Compound & Symmetry & System & Functional & Remark & Result & lab value \\
\hline
WMoN2 & P-6m2 & (11-20) surface, 5.7 Å film & DFT-PBE & doubtful: it includes the strain energy of another functional's geometry & surface energy 1.9 J/m2 & - \\
WSSe & #8 & two-dimensional structure, 2L & DFT (LDA) & doubtful: the result may have an error that comes from the set-up or the analysis & electron effective mass 0.38 m_e & - \\
diamond cubic Si & Fd-3m & (111) surface, 12.6 Å film, hydrogen-capped & AM05 & - & calculated band gap 0.9 eV & bulk Si (diamond cubic, Fd-3m): band gap 1.12 eV (300 K, absorptance spectroscopy with Tauc analysis) \\
graphite (C) & #194 & - & DFT-PBEsol & - & calculated band gap 0.0 eV & band gap 0.0 eV (graphite, 0 K) \\
KScBr$_4$ & #65 & - & DFT-HSE06 & - & calculated smallest direct gap 3.782 eV & - \\
MoCu2Al & P4/mmm & (110) surface, 3.9 Å film & DFT (LDA) & - & density of states within about 0.2 eV of the Fermi level 0.608 states/eV per atom & - \\
CsVF$_4$ & #189 & - & DFT-PBE & - & density of states within about 0.4 eV of the Fermi level 0.477 states/eV per atom; spin polarisation near the Fermi level 100 %; largest spin moment on one atom 1.831 μB & - \\
Ni7Ag & Fm-3m & - & DFT-r2SCAN & - & lattice constant a 7.145 Å & - \\